Relaxed structures from a DFT study of interstitial Co in HfO2 (P42/nmc)

They can include metastable forms and reference structures, such as a clean host or a free molecule. Learned potentials proposed many of the starting structures, and made any amorphous part.

A periodic cell (1 Co, 20 Hf and 40 O atoms, charge -1), relaxed in DD-RSH-CAM with forces of up to 0.15 eV/Å left:
61
Lattice="3.5764 7.1528 -5.2019 3.5764 7.1528 5.2019 7.1528 -3.5764 -5.2019" pbc="T T T"
O 9.588 2.622 -7.97
O 7.97 4.513 -7.638
Hf 6.257 4.384 -6.505
Hf 9.679 4.38 -6.506
Hf 9.955 7.887 -6.388
O 6.686 6.244 -5.777
O 6.154 2.594 -5.52
O 9.97 2.63 -5.454
O 9.978 6.056 -5.4
O 13.28 9.801 -5.442
O 8.051 4.349 -5.014
O 4.533 4.556 -4.996
O 8.213 0.881 -4.861
O 8.679 8.049 -4.852
O 11.604 7.971 -4.862
Co 5.971 7.931 -4.375
Hf 4.476 2.665 -3.982
Hf 7.999 6.319 -3.983
Hf 11.5 9.876 -4.042
Hf 8.023 -0.918 -3.809
Hf 8.117 2.674 -3.829
Hf 4.153 6.176 -3.788
Hf 11.567 6.209 -3.781
Hf 7.866 9.568 -3.814
O 6.094 6.382 -3.199
O 6.261 2.935 -3.043
O 9.902 2.813 -2.857
O 9.816 9.767 -2.89
O 2.746 2.658 -2.839
O 9.767 6.278 -2.81
O 6.266 -0.9 -2.74
O 6.174 10.036 -2.698
O 4.658 1.001 -2.378
O 4.373 4.532 -2.357
O 8.017 4.578 -2.385
O 8.099 11.746 -2.367
O 8.057 1.065 -2.301
O 11.617 7.83 -2.221
O 4.362 7.985 -2.176
O 7.987 8.03 -2.242
Hf 2.78 0.822 -1.623
Hf 6.23 4.379 -1.438
Hf 9.804 8.001 -1.369
Hf 9.786 4.512 -1.259
Hf 6.316 11.63 -1.304
Hf 2.655 4.32 -1.201
Hf 6.165 8.059 -1.199
O 6.552 2.7 -0.458
O 6.058 6.153 -0.473
O 2.627 2.397 -0.184
O 9.809 6.359 -0.173
O 6.361 9.898 -0.228
O 4.386 4.23 0.229
O 8.067 4.558 0.221
O 7.881 7.995 0.293
O 0.445 0.857 0.472
O 4.71 8.015 0.455
Hf 4.487 6.081 1.153
Hf 8.147 6.265 1.306
O 6.272 6.421 2.127
O 4.446 8.236 3.054

A periodic cell (1 Co, 20 Hf and 40 O atoms, charge -1), relaxed in DD-RSH-CAM with forces of up to 0.11 eV/Å left:
61
Lattice="3.5764 7.1528 -5.2019 3.5764 7.1528 5.2019 7.1528 -3.5764 -5.2019" pbc="T T T"
O 9.583 2.635 -7.966
O 7.944 4.531 -7.62
Hf 6.253 4.439 -6.466
Hf 9.676 4.398 -6.526
Hf 9.932 7.895 -6.376
O 6.56 6.347 -5.684
O 6.111 2.62 -5.557
O 9.977 2.666 -5.439
O 9.94 6.057 -5.364
O 13.26 9.78 -5.428
O 8.012 4.35 -5.028
O 4.528 4.569 -4.99
O 8.204 0.926 -4.89
O 8.561 8.04 -4.881
O 11.561 7.97 -4.874
Co 6.009 7.813 -4.336
Hf 11.498 9.871 -4.055
Hf 4.487 2.678 -4.004
Hf 8.044 6.228 -3.943
Hf 8.02 -0.908 -3.831
Hf 8.133 2.673 -3.817
Hf 11.553 6.217 -3.783
Hf 7.933 9.666 -3.842
Hf 4.176 6.157 -3.745
O 6.268 2.944 -3.066
O 6.142 6.149 -3.068
O 2.727 2.647 -2.896
O 9.814 9.767 -2.907
O 9.918 2.772 -2.836
O 9.774 6.272 -2.776
O 6.23 10.057 -2.751
O 6.251 -0.945 -2.701
O 4.669 1.012 -2.411
O 4.334 4.489 -2.35
O 8.069 4.505 -2.368
O 8.125 11.756 -2.366
O 8.044 1.041 -2.305
O 7.965 8.017 -2.287
O 11.603 7.845 -2.237
O 4.372 7.93 -2.181
Hf 2.796 0.883 -1.658
Hf 6.22 4.431 -1.481
Hf 9.774 7.999 -1.364
Hf 6.32 11.639 -1.336
Hf 2.617 4.357 -1.19
Hf 9.818 4.486 -1.228
Hf 6.174 8.06 -1.2
O 6.497 2.716 -0.458
O 6.104 6.162 -0.421
O 6.365 9.906 -0.268
O 2.662 2.453 -0.241
O 9.825 6.346 -0.168
O 4.405 4.289 0.238
O 8.09 4.55 0.234
O 7.911 7.997 0.262
O 0.487 0.811 0.445
O 4.716 8.039 0.439
Hf 4.504 6.121 1.167
Hf 8.156 6.265 1.307
O 6.294 6.441 2.157
O 4.453 8.211 3.022

A periodic cell (1 Co, 20 Hf and 40 O atoms, charge -2, net moment 1 μB), relaxed in DD-RSH-CAM with forces of up to 0.14 eV/Å left:
61
Lattice="3.5764 7.1528 -5.2019 3.5764 7.1528 5.2019 7.1528 -3.5764 -5.2019" pbc="T T T"
O 11.15 4.447 -9.756
O 9.43 2.591 -7.862
O 10.021 6.133 -7.819
O 7.944 4.671 -7.485
Hf 9.669 4.389 -6.434
Hf 6.271 4.624 -6.347
Hf 9.964 7.824 -6.335
O 5.943 2.716 -5.769
O 6.365 6.479 -5.539
O 13.298 9.738 -5.373
O 9.91 2.668 -5.228
O 9.844 6.053 -5.246
O 8.329 8.144 -5.131
O 7.928 1.14 -5
O 4.458 4.597 -5.025
O 7.943 4.388 -4.946
O 11.597 7.833 -4.871
Hf 4.505 2.667 -4.193
Co 5.916 7.889 -4.08
Hf 11.493 9.771 -4.13
Hf 8.042 -0.686 -3.911
Hf 8.004 6.354 -3.89
Hf 7.81 9.639 -3.769
Hf 8.219 2.772 -3.678
Hf 11.514 6.102 -3.682
Hf 4.066 6.161 -3.678
O 6.216 3.009 -3.197
O 9.848 9.501 -3.068
O 6.131 6.037 -2.981
O 10.049 2.844 -2.704
O 9.73 6.2 -2.69
O 4.792 0.889 -2.493
O 4.184 4.426 -2.403
O 8.294 11.699 -2.434
O 7.986 1.104 -2.323
O 8.029 7.94 -2.329
O 8.068 4.39 -2.241
O 11.683 7.649 -2.21
O 4.282 7.411 -1.96
Hf 2.931 0.973 -1.615
Hf 6.088 4.362 -1.524
Hf 6.413 11.713 -1.468
Hf 9.85 8.038 -1.366
Hf 6.185 7.879 -1.279
Hf 2.584 4.496 -1.104
Hf 9.847 4.503 -1.121
O 6.468 9.837 -0.773
O 6.629 2.656 -0.569
O 2.534 2.569 -0.35
O 6.248 6.037 -0.311
O 9.885 6.384 -0.097
O 4.548 4.247 0.086
O 7.951 7.951 0.186
O 8.252 4.507 0.398
O 4.72 7.984 0.446
Hf 4.615 6.031 1.163
Hf 8.199 6.271 1.357
O 2.69 3.788 1.806
O 6.355 9.556 2.033
O 6.32 6.498 2.236
O 4.518 8.281 3.188

A periodic cell (1 Co, 20 Hf and 40 O atoms, charge -3), relaxed in DD-RSH-CAM with forces of up to 0.17 eV/Å left:
61
Lattice="3.5764 7.1528 -5.2019 3.5764 7.1528 5.2019 7.1528 -3.5764 -5.2019" pbc="T T T"
O 9.923 2.468 -8.247
O 8.026 4.306 -7.447
Hf 6.237 4.493 -6.472
Hf 9.799 4.65 -6.442
O 9.496 2.739 -5.695
O 6.293 2.712 -5.476
O 6.207 6.257 -5.5
O 9.619 6.42 -5.511
O 4.525 4.372 -4.948
O 7.97 4.568 -4.919
O 7.803 0.885 -4.789
O 11.434 8.011 -4.769
O 7.709 8.122 -4.703
Hf 8.132 2.767 -4.019
Hf 4.547 6.278 -3.998
Hf 8.054 -0.892 -3.858
Hf 11.78 6.249 -3.873
Hf 4.592 2.685 -3.811
Hf 8.136 6.344 -3.829
Hf 11.568 9.794 -3.62
O 9.912 2.858 -3.088
O 6.213 -1.11 -2.918
O 6.392 2.684 -2.893
O 9.997 6.261 -2.897
O 6.262 6.352 -2.907
O 2.789 2.816 -2.843
O 6.311 9.688 -2.828
O 9.662 9.713 -2.841
O 8.149 4.724 -2.409
O 8.071 11.689 -2.429
O 8.117 0.537 -2.317
O 4.643 4.448 -2.35
O 4.417 7.988 -2.315
O 4.57 0.979 -2.242
O 11.651 8.072 -2.208
O 8.094 7.773 -2.147
Hf 10.019 4.533 -1.491
Hf 2.858 4.564 -1.401
Hf 6.247 8 -1.393
Hf 6.492 4.36 -1.287
Hf 6.302 11.596 -1.28
Hf 2.832 0.969 -1.156
Hf 6.519 1.174 -1.248
Hf 9.867 8.033 -1.209
Co 8.613 2.826 -0.615
O 6.909 13.441 -0.573
O 5.621 2.762 -0.351
O 2.613 2.839 -0.262
O 9.743 6.162 -0.274
O 6.21 6.333 -0.218
O 6.169 9.771 -0.226
O 1.04 0.973 0.273
O 4.195 4.713 0.277
O 4.262 8.081 0.266
O 8.132 8.079 0.363
O 7.707 4.452 0.457
Hf 4.382 2.893 1.232
Hf 8.086 6.267 1.277
Hf 4.652 6.352 1.345
O 6.384 6.231 2.396
O 4.712 8.093 2.785

A periodic cell (1 Co, 20 Hf and 40 O atoms, charge -3), relaxed in DD-RSH-CAM with forces of up to 0.16 eV/Å left:
61
Lattice="3.5764 7.1528 -5.2019 3.5764 7.1528 5.2019 7.1528 -3.5764 -5.2019" pbc="T T T"
O 9.925 2.48 -8.232
O 8.025 4.324 -7.439
Hf 6.232 4.501 -6.474
Hf 9.803 4.649 -6.434
O 9.493 2.738 -5.69
O 6.306 2.719 -5.483
O 6.205 6.261 -5.502
O 9.631 6.419 -5.499
O 4.53 4.37 -4.963
O 7.977 4.575 -4.907
O 7.814 0.89 -4.781
O 11.443 8.026 -4.776
O 7.717 8.118 -4.702
Hf 8.125 2.771 -4.011
Hf 4.539 6.275 -4.01
Hf 11.778 6.259 -3.887
Hf 8.052 -0.884 -3.849
Hf 4.572 2.682 -3.825
Hf 8.134 6.34 -3.817
Hf 11.571 9.785 -3.557
O 9.907 2.873 -3.078
O 6.21 -1.105 -2.909
O 6.369 2.679 -2.91
O 6.256 6.346 -2.906
O 9.998 6.255 -2.893
O 2.784 2.823 -2.84
O 6.322 9.697 -2.823
O 9.646 9.708 -2.833
O 8.088 11.711 -2.458
O 4.627 4.451 -2.371
O 8.146 4.731 -2.379
O 8.111 0.508 -2.3
O 4.417 7.991 -2.322
O 4.558 0.974 -2.247
O 11.649 8.055 -2.199
O 8.092 7.762 -2.142
Hf 10.062 4.565 -1.481
Hf 2.855 4.562 -1.396
Hf 6.243 7.997 -1.399
Hf 6.485 1.146 -1.269
Hf 6.445 4.389 -1.299
Hf 6.349 11.545 -1.286
Hf 2.834 0.97 -1.152
Hf 9.859 8.042 -1.196
Co 8.531 2.843 -0.696
O 6.899 13.443 -0.555
O 5.623 2.756 -0.359
O 2.621 2.839 -0.258
O 9.763 6.171 -0.26
O 6.224 6.339 -0.21
O 6.174 9.737 -0.204
O 1.037 0.979 0.264
O 4.217 4.716 0.251
O 4.256 8.077 0.261
O 7.733 4.436 0.449
O 8.16 8.072 0.362
Hf 4.389 2.893 1.221
Hf 8.084 6.257 1.275
Hf 4.648 6.35 1.351
O 6.389 6.226 2.39
O 4.732 8.089 2.77

A periodic cell (1 Co, 20 Hf and 40 O atoms, charge -1, net moment 2 μB), relaxed in DD-RSH-CAM:
61
Lattice="3.5764 7.1528 -5.2019 3.5764 7.1528 5.2019 7.1528 -3.5764 -5.2019" pbc="T T T"
O 9.578 2.612 -7.938
O 8.043 4.605 -7.562
Hf 6.311 4.387 -6.467
Hf 9.799 4.404 -6.428
Hf 9.884 7.954 -6.318
O 6.51 6.293 -5.752
O 6.202 2.616 -5.477
O 9.876 2.645 -5.387
O 9.796 6.132 -5.351
O 13.25 9.792 -5.353
O 8.033 4.337 -4.95
O 4.479 4.508 -4.997
O 8.097 0.872 -4.81
O 8.284 7.985 -4.843
O 11.439 7.998 -4.751
Co 6.253 7.789 -4.361
Hf 4.494 2.636 -4.038
Hf 11.487 9.921 -4.006
Hf 8.142 -1.058 -3.915
Hf 8.11 6.081 -3.911
Hf 4.701 -0.878 -3.826
Hf 4.175 6.135 -3.762
Hf 11.567 6.207 -3.808
Hf 7.925 9.735 -3.811
Hf 8.073 2.607 -3.744
O 6.187 6.064 -3.123
O 2.73 2.534 -3.034
O 6.194 2.939 -2.985
O 6.194 10.47 -2.947
O 9.914 2.76 -2.807
O 9.769 6.205 -2.754
O 9.861 9.824 -2.804
O 6.424 -0.857 -2.704
O 4.666 0.943 -2.391
O 8.21 11.827 -2.352
O 4.295 4.494 -2.343
O 8.051 4.467 -2.321
O 4.341 7.888 -2.321
O 11.618 7.737 -2.171
O 8.063 8.113 -2.249
O 8 1.289 -2.09
Hf 2.771 0.854 -1.685
Hf 6.168 4.424 -1.417
Hf 6.192 8.036 -1.408
Hf 6.373 11.695 -1.357
Hf 9.842 4.438 -1.259
Hf 9.82 7.976 -1.258
Hf 2.614 4.43 -1.162
O 5.988 6.23 -0.53
O 2.655 2.516 -0.365
O 6.298 9.854 -0.406
O 6.303 2.718 -0.298
O 9.909 6.223 -0.15
O 8.015 4.572 0.249
O 8.062 7.96 0.243
O 0.689 0.699 0.294
O 4.398 4.363 0.25
O 4.445 8.063 0.26
Hf 4.511 6.19 1.175
O 6.346 6.519 2.015
O 4.445 8.117 2.88

A periodic cell (1 Co, 20 Hf and 40 O atoms, charge +2, net moment 1 μB), relaxed in DD-RSH-CAM with forces of up to 0.15 eV/Å left:
61
Lattice="3.5764 7.1528 -5.2019 3.5764 7.1528 5.2019 7.1528 -3.5764 -5.2019" pbc="T T T"
O 9.753 2.639 -7.967
O 8.012 4.498 -7.55
Hf 6.248 4.506 -6.478
Hf 9.79 4.461 -6.493
O 6.262 6.412 -5.687
O 6.26 2.675 -5.42
O 9.809 2.673 -5.411
O 9.837 6.236 -5.396
O 13.418 9.818 -5.386
O 4.52 4.484 -4.961
O 11.605 8.066 -4.96
O 8.07 0.874 -4.937
O 7.99 4.478 -4.944
O 8.14 8.038 -4.804
Co 6.235 8.023 -4.458
Hf 4.561 2.654 -3.965
Hf 11.602 6.268 -3.97
Hf 8.034 2.681 -3.937
Hf 11.608 9.818 -3.864
Hf 7.884 -0.848 -3.836
Hf 4.305 6.172 -3.82
Hf 8.188 6.193 -3.825
Hf 8.186 9.889 -3.834
O 2.699 2.624 -3.055
O 6.245 6.46 -3.099
O 6.251 9.563 -3.118
O 6.178 -0.91 -2.79
O 9.756 2.642 -2.804
O 6.31 2.686 -2.811
O 9.895 6.23 -2.786
O 9.883 9.841 -2.772
O 4.559 0.927 -2.42
O 4.469 4.495 -2.355
O 8.017 11.564 -2.359
O 8.051 0.752 -2.331
O 8.024 4.558 -2.337
O 4.391 8.015 -2.276
O 8.103 8.02 -2.284
O 11.631 7.982 -2.346
Hf 2.675 0.884 -1.776
Hf 6.27 0.86 -1.273
Hf 2.662 4.42 -1.27
Hf 6.241 4.388 -1.282
Hf 9.803 4.468 -1.266
Hf 6.246 8.026 -1.332
Hf 9.85 8.031 -1.286
Hf 6.25 11.677 -1.274
O 2.623 2.513 -0.495
O 6.273 6.201 -0.404
O 6.255 9.856 -0.414
O 6.23 2.665 -0.194
O 9.816 6.249 -0.195
O 4.398 4.429 0.24
O 8.05 4.415 0.24
O 8.018 8.031 0.249
O 4.499 8.029 0.257
O 0.766 0.87 0.409
Hf 8.037 6.214 1.227
Hf 4.349 6.255 1.25
O 6.217 6.276 2.159
O 4.363 7.971 2.789

A periodic cell (1 Co, 20 Hf and 40 O atoms, charge +2, net moment 3 μB), relaxed in DD-RSH-CAM with forces of up to 0.12 eV/Å left:
61
Lattice="3.5764 7.1528 -5.2019 3.5764 7.1528 5.2019 7.1528 -3.5764 -5.2019" pbc="T T T"
O 9.764 2.655 -7.996
O 8.006 4.489 -7.557
Hf 9.804 4.447 -6.528
Hf 6.252 4.498 -6.47
O 6.253 6.389 -5.622
O 6.252 2.66 -5.438
O 9.818 2.676 -5.435
O 9.832 6.208 -5.41
O 13.412 9.784 -5.417
O 8.079 0.884 -4.953
O 4.513 4.458 -4.976
O 7.989 4.454 -4.958
O 11.562 8.062 -4.966
O 8.156 8.033 -4.856
Co 6.244 8.029 -4.25
Hf 4.545 2.65 -3.952
Hf 11.623 6.269 -3.966
Hf 7.874 -0.826 -3.854
Hf 8.033 2.671 -3.932
Hf 4.307 6.147 -3.865
Hf 8.196 6.162 -3.851
Hf 11.61 9.818 -3.885
Hf 8.181 9.915 -3.87
O 6.241 6.398 -3.058
O 6.251 9.656 -3.056
O 2.697 2.627 -3.002
O 6.174 -0.914 -2.8
O 9.772 2.634 -2.827
O 6.295 2.697 -2.829
O 9.897 6.238 -2.8
O 9.876 9.822 -2.799
O 4.536 0.92 -2.414
O 4.46 4.496 -2.37
O 11.637 7.989 -2.353
O 8.032 11.565 -2.371
O 8.028 0.777 -2.345
O 8.042 4.547 -2.35
O 4.425 8.031 -2.305
O 8.068 8.016 -2.311
Hf 2.673 0.879 -1.696
Hf 2.662 4.416 -1.268
Hf 6.249 4.409 -1.325
Hf 6.246 8.029 -1.273
Hf 9.837 8.04 -1.324
Hf 6.244 11.651 -1.32
Hf 6.244 0.861 -1.249
Hf 9.826 4.47 -1.245
O 2.658 2.521 -0.418
O 6.285 6.192 -0.37
O 6.221 9.867 -0.367
O 6.233 2.699 -0.218
O 9.817 6.277 -0.208
O 8.086 4.42 0.235
O 4.404 4.452 0.226
O 7.984 8.037 0.244
O 4.518 8.024 0.25
O 0.753 0.875 0.354
Hf 8.024 6.216 1.231
Hf 4.368 6.259 1.257
O 6.221 6.277 2.199
O 4.384 7.98 2.795

A periodic cell (20 Hf and 40 O atoms), relaxed in HSE06 with forces of up to 0.10 eV/Å left:
60
Lattice="3.5764 7.1528 -5.2019 3.5764 7.1528 5.2019 7.1528 -3.5764 -5.2019" pbc="T T T"
O 9.829 2.744 -8.078
O 8.043 4.535 -7.536
Hf 6.262 4.484 -6.495
Hf 9.836 4.481 -6.519
O 6.253 2.694 -5.465
O 9.862 2.703 -5.479
O 6.291 6.28 -5.472
O 9.825 6.271 -5.484
O 13.401 9.843 -5.476
O 8.06 0.919 -4.935
O 4.491 4.502 -4.932
O 8.053 4.475 -4.939
O 8.062 8.077 -4.928
O 11.626 8.052 -4.937
Hf 8.045 -0.886 -3.924
Hf 4.473 2.696 -3.923
Hf 8.046 2.691 -3.887
Hf 4.475 6.273 -3.88
Hf 8.05 6.267 -3.929
Hf 11.629 6.275 -3.887
Hf 8.052 9.846 -3.876
Hf 11.624 9.846 -3.92
O 6.269 -0.848 -2.883
O 2.698 2.732 -2.878
O 6.249 2.737 -2.868
O 9.848 2.721 -2.877
O 6.278 6.311 -2.873
O 9.825 6.331 -2.884
O 6.246 9.897 -2.88
O 9.851 9.873 -2.868
O 4.472 0.924 -2.331
O 8.04 0.966 -2.332
O 4.476 4.54 -2.326
O 8.057 4.503 -2.338
O 4.48 8.086 -2.336
O 8.042 8.127 -2.322
O 11.636 8.083 -2.333
O 8.056 11.651 -2.328
Hf 2.681 0.906 -1.308
Hf 6.256 0.91 -1.298
Hf 2.689 4.478 -1.294
Hf 6.27 4.481 -1.307
Hf 9.84 4.478 -1.292
Hf 6.26 8.057 -1.292
Hf 9.842 8.063 -1.314
Hf 6.258 11.636 -1.317
O 2.668 2.69 -0.274
O 6.287 2.705 -0.268
O 6.253 6.268 -0.27
O 9.859 6.277 -0.283
O 6.288 9.859 -0.277
O 0.897 0.896 0.264
O 4.465 4.472 0.273
O 8.06 4.494 0.264
O 4.488 8.074 0.268
O 8.049 8.053 0.272
Hf 4.466 6.27 1.279
Hf 8.043 6.271 1.313
O 6.245 6.31 2.33
O 4.467 8.119 2.869

A periodic cell (1 Co, 20 Hf and 40 O atoms, charge +7, net moment 2 μB), relaxed in HSE06 with forces of up to 0.17 eV/Å left:
61
Lattice="3.5764 7.1528 -5.2019 3.5764 7.1528 5.2019 7.1528 -3.5764 -5.2019" pbc="T T T"
O 10.029 6.151 -7.922
O 8.192 4.324 -7.652
Hf 6.382 4.315 -6.458
Hf 9.847 4.677 -6.417
O 6.368 6.229 -5.551
O 13.493 9.94 -5.536
O 6.29 2.569 -5.327
O 9.803 6.367 -5.328
O 4.604 4.406 -5.159
O 8.179 4.382 -5.076
O 8.047 8.006 -5.111
O 11.678 8.152 -5.066
O 8.236 1.013 -5.022
Hf 4.55 6.287 -4.429
Hf 8.131 -0.754 -4.016
Hf 4.514 2.606 -4.016
Hf 8.134 6.213 -3.968
Hf 11.701 6.429 -3.893
Hf 7.962 9.583 -3.88
Hf 11.478 9.882 -3.897
Hf 4.691 -0.896 -3.807
Hf 7.986 2.706 -3.801
O 9.867 2.786 -2.953
O 3.151 5.728 -2.952
O 5.946 5.762 -2.939
O 2.791 2.785 -2.774
O 9.888 6.335 -2.8
O 6.236 2.862 -2.725
O 6.191 9.82 -2.699
O 9.732 9.829 -2.718
O 4.651 0.915 -2.509
O 8.183 4.574 -2.483
O 7.907 7.905 -2.503
O 11.549 8.167 -2.481
O 8.013 1.01 -2.447
O 8.092 11.76 -2.358
O 4.517 7.711 -2.314
Co 4.522 6.035 -1.751
Hf 2.849 0.915 -1.408
O 4.531 4.357 -1.424
Hf 9.97 4.614 -1.363
Hf 9.725 8.031 -1.394
Hf 6.292 0.986 -1.258
Hf 2.456 4.356 -1.333
Hf 6.605 4.383 -1.28
Hf 6.169 11.721 -1.331
Hf 6.281 8.296 -1.192
O 3.175 6.247 -0.519
O 5.862 6.254 -0.505
O 9.917 6.372 -0.153
O 2.814 2.726 -0.137
O 6.25 2.719 -0.063
O 6.321 9.99 -0.134
O 1.008 1.035 0.11
O 7.92 7.979 0.116
O 8.061 4.563 0.178
O 4.505 8.288 0.164
O 4.511 4.506 1.408
Hf 4.547 6.589 1.353
O 6.405 6.389 2.225
O 4.575 8.15 2.769

A periodic cell (1 Co, 20 Hf and 40 O atoms, charge +3, net moment 4 μB), relaxed in HSE06 with forces of up to 0.15 eV/Å left:
61
Lattice="3.5764 7.1528 -5.2019 3.5764 7.1528 5.2019 7.1528 -3.5764 -5.2019" pbc="T T T"
O 9.742 2.623 -7.919
O 8.016 4.503 -7.567
Hf 6.253 4.5 -6.466
Hf 9.788 4.469 -6.491
O 6.282 6.426 -5.717
O 6.268 2.659 -5.394
O 9.804 2.684 -5.387
O 9.816 6.253 -5.37
O 13.448 9.843 -5.335
O 4.532 4.484 -4.963
O 7.978 4.475 -4.954
O 11.618 8.083 -4.98
O 8.087 0.872 -4.944
O 8.062 8.043 -4.838
Co 6.24 8.028 -4.446
Hf 4.578 2.639 -3.964
Hf 11.615 6.286 -3.978
Hf 8.03 2.679 -3.945
Hf 7.85 -0.824 -3.824
Hf 4.275 6.138 -3.793
Hf 8.221 6.167 -3.819
Hf 11.609 9.817 -3.839
Hf 8.212 9.923 -3.801
O 6.243 6.548 -3.158
O 6.248 9.506 -3.155
O 2.709 2.648 -3.068
O 6.16 -0.897 -2.767
O 6.328 2.669 -2.771
O 9.733 2.659 -2.766
O 9.911 6.218 -2.764
O 9.894 9.856 -2.723
O 4.558 0.939 -2.442
O 4.489 4.51 -2.358
O 11.627 7.975 -2.358
O 8 11.555 -2.363
O 8.069 0.719 -2.336
O 8.001 4.597 -2.349
O 4.376 8.017 -2.293
O 8.119 8.025 -2.305
Hf 2.673 0.879 -1.828
Hf 6.276 0.861 -1.293
Hf 2.658 4.419 -1.258
Hf 9.791 4.466 -1.287
Hf 6.246 8.028 -1.325
Hf 9.851 8.021 -1.283
Hf 6.236 4.351 -1.247
Hf 6.255 11.706 -1.241
O 2.62 2.488 -0.51
O 6.274 6.191 -0.441
O 6.259 9.865 -0.436
O 9.835 6.23 -0.171
O 6.199 2.637 -0.138
O 4.388 4.43 0.238
O 8.035 4.394 0.217
O 4.51 8.04 0.245
O 8.008 8.02 0.235
O 0.844 0.866 0.377
Hf 8.027 6.195 1.214
Hf 4.328 6.27 1.253
O 6.207 6.257 2.132
O 4.36 7.958 2.771

A periodic cell (1 Co, 20 Hf and 40 O atoms, charge +3), relaxed in HSE06 with forces of up to 0.21 eV/Å left:
61
Lattice="3.5764 7.1528 -5.2019 3.5764 7.1528 5.2019 7.1528 -3.5764 -5.2019" pbc="T T T"
O 9.74 2.618 -7.908
O 8.011 4.509 -7.554
Hf 6.244 4.509 -6.47
Hf 9.78 4.469 -6.479
O 6.275 6.511 -5.703
O 6.272 2.667 -5.393
O 9.799 2.673 -5.387
O 9.832 6.252 -5.37
O 13.43 9.858 -5.333
O 4.551 4.511 -4.959
O 7.96 4.492 -4.95
O 11.627 8.079 -4.967
O 8.106 0.851 -4.943
O 8.102 8.04 -4.792
Co 6.243 8.03 -4.54
Hf 4.589 2.653 -3.964
Hf 8.031 2.677 -3.951
Hf 11.611 6.279 -3.979
Hf 7.854 -0.867 -3.825
Hf 4.275 6.189 -3.796
Hf 8.216 6.207 -3.821
Hf 11.609 9.817 -3.834
Hf 8.214 9.871 -3.802
O 6.244 6.65 -3.232
O 6.247 9.407 -3.229
O 2.716 2.675 -3.06
O 6.157 -0.905 -2.766
O 6.338 2.666 -2.771
O 9.725 2.663 -2.767
O 9.912 6.228 -2.764
O 9.899 9.862 -2.71
O 4.572 0.94 -2.447
O 4.507 4.528 -2.352
O 7.983 11.538 -2.356
O 8.088 0.696 -2.331
O 7.981 4.621 -2.342
O 4.364 8.02 -2.27
O 8.13 8.028 -2.279
O 11.631 7.971 -2.345
Hf 2.672 0.879 -1.872
Hf 6.292 0.852 -1.302
Hf 2.668 4.408 -1.264
Hf 9.776 4.476 -1.297
Hf 6.246 8.029 -1.341
Hf 9.86 8.019 -1.271
Hf 6.239 4.334 -1.23
Hf 6.253 11.724 -1.225
O 2.629 2.4 -0.498
O 6.261 6.189 -0.459
O 6.264 9.868 -0.455
O 9.818 6.231 -0.171
O 6.217 2.622 -0.134
O 4.369 4.4 0.243
O 8.024 4.399 0.23
O 8 8.029 0.249
O 4.514 8.03 0.257
O 0.807 0.869 0.421
Hf 8.031 6.202 1.215
Hf 4.319 6.255 1.25
O 6.2 6.231 2.141
O 4.345 7.96 2.763

A periodic cell (1 Co, 20 Hf and 40 O atoms, charge -3), relaxed in HSE06 with forces of up to 0.11 eV/Å left:
61
Lattice="3.5764 7.1528 -5.2019 3.5764 7.1528 5.2019 7.1528 -3.5764 -5.2019" pbc="T T T"
O 9.922 2.469 -8.247
O 8.024 4.305 -7.452
Hf 6.231 4.494 -6.482
Hf 9.792 4.651 -6.443
O 9.499 2.741 -5.691
O 6.305 2.719 -5.475
O 6.204 6.257 -5.504
O 9.625 6.424 -5.507
O 4.522 4.373 -4.955
O 7.979 4.575 -4.922
O 7.811 0.891 -4.782
O 11.44 8.001 -4.771
O 7.711 8.124 -4.7
Hf 8.127 2.776 -4.01
Hf 4.551 6.273 -3.995
Hf 8.047 -0.894 -3.86
Hf 11.782 6.242 -3.879
Hf 4.584 2.686 -3.816
Hf 8.141 6.346 -3.831
Hf 11.567 9.791 -3.625
O 9.908 2.852 -3.079
O 6.208 -1.111 -2.914
O 6.387 2.684 -2.89
O 6.264 6.344 -2.901
O 10 6.255 -2.892
O 2.789 2.81 -2.833
O 6.313 9.68 -2.828
O 9.655 9.721 -2.837
O 4.637 4.458 -2.362
O 8.152 4.723 -2.411
O 8.059 11.692 -2.435
O 8.113 0.511 -2.311
O 4.411 7.98 -2.324
O 4.569 0.97 -2.243
O 11.649 8.07 -2.203
O 8.097 7.768 -2.142
Hf 10.023 4.536 -1.477
Hf 2.853 4.571 -1.401
Hf 6.241 8.002 -1.401
Hf 6.484 4.373 -1.288
Hf 6.287 11.602 -1.277
Hf 2.836 0.972 -1.153
Hf 6.519 1.169 -1.247
Hf 9.867 8.043 -1.201
Co 8.57 2.839 -0.624
O 6.899 13.436 -0.57
O 2.614 2.845 -0.258
O 5.625 2.763 -0.349
O 9.758 6.168 -0.262
O 6.225 6.338 -0.212
O 6.19 9.763 -0.217
O 1.036 0.971 0.264
O 4.216 4.719 0.258
O 4.269 8.078 0.254
O 7.715 4.45 0.443
O 8.154 8.079 0.364
Hf 4.38 2.9 1.23
Hf 8.082 6.27 1.278
Hf 4.647 6.35 1.348
O 6.381 6.22 2.395
O 4.716 8.087 2.781
